Computed values

* NbFe₃ (space group Pm3̄m, no. 221): r2SCAN (remark: doubtful) C11 26.00 GPa, C12 275.6 GPa, C44 -139.2 GPa
* BaZrSe₃ (space group I4/mcm, no. 140): PBEsol calculated bandgap energy 0.52 eV
* Ru₆PtNi₂ (space group P3̄m1, no. 164): HSE06 V/N 13.0 Å³ per atom
* Ga8P7Sb (space group I-42m), -1.6% biaxial strain in the (001) plane: HSE06 calculated Eg (direct) 1.947 eV
* Au₄CoGa (space group Cmmm, no. 65): PBEsol B0 162 GPa
* TiMnIr6 (space group P-6m2): r2SCAN C13 176.4 GPa, C33 547.6 GPa, C44 115.0 GPa, maximum site-projected spin moment 3.404 Bohr magnetons, polycrystalline Poisson's ratio ν (Hill average) 0.281, polycrystalline longitudinal sound velocity 5.128 km/s
* C₆H₄BCl₃N₂Te (space group C2/m, no. 12): HSE06+D3(BJ) calculated bandgap energy 1.92 eV
* alpha-Ti₃Au (space group Pm3̄m, no. 221): EAM (force field) V/N 18.1 Å³ per atom; vs experiment: volume = 17.83 Å³/atom (diffraction)
* Sn₆TeSe (space group Pmm2, no. 25): TM calculated bandgap energy 0.00 eV
* Sc₂GeTe (space group P3m1, no. 156), P3m1 atomic arrangement with 38% mixed pairs: MACE-MPA-0 (machine-learned potential) transverse sound velocity vt of the polycrystalline aggregate 2.670 km/s, θD from elastic constants 306.8 K
* Mn₅CoNi (space group R3m, no. 160): PET-OMat-S (machine-learned potential) B0 104 GPa
* Sc₂NbVO₈ (space group Amm2, no. 38): r2SCAN (remark: doubtful) mh* (harmonic average over directions) 2.263 m₀
* Hf4GaSe8 (space group F-43m): PBEsol lowest ω_opt(Γ) (< 0 if imaginary) 59.91 cm⁻¹
* C₅H₁₀N₁₀O₂ (space group P1̄, no. 2), pressure: 0.5 GPa: HSE06+D3 (remark: doubtful) CBM effective mass 5.53 m₀
* SrMg₂La (space group Fm3̄m, no. 225): SOGGA V/N 32.2 Å³ per atom
* Ba2Bi2O5 (space group P21/c), +0.75% uniaxial strain along [010]: r2SCAN V/N 18.8 Å³ per atom
* Si₃C₄ (space group C2/m, no. 12), strained +1.5% in shear between [100] and [010]: GFN1-xTB (tight binding) calculated bandgap energy 1.31 eV
* AuSnSb (space group F-43m): MS2 V/N 25.2 Å³ per atom
* ZrCr3Al2C2 (space group P3m1): PBEsol B0 173 GPa
* HfZrVS₆ (space group R3, no. 146), with the lattice vectors of HfZrVSe₆: HSE06+D3(BJ) calculated bandgap energy 0.00 eV
* Mg3Gd2Co2 (space group C2/m): PBEsol ⟨dNN⟩ (Gd site, 15-fold coordination) 3.239 Å
* HfZnPd₆ (space group P4/mmm, no. 123): PBEsol (remark: doubtful: the average over energy may be far from the value at the Fermi level itself, and can even change the other way) near-Fermi-level density of states (DOS, window half-width ≈ 0.4 eV) 0.648 states/eV per atom
* YScGa₂N₄ (space group I4̄m2, no. 119): HSE06 strong-absorption onset (α = 10 μm⁻¹) 3.870 eV, reflectance R at λ = 589 nm 21.74 %, n at 589 nm 2.747, absorption index k at 589 nm 0.000, n at 193 nm 2.941, absorption index k at 193 nm 1.308
* CuAgF2 (space group Pmma): MS2 near-Fermi-level density of states (DOS, window half-width ≈ 0.2 eV) 0.884 states/eV per atom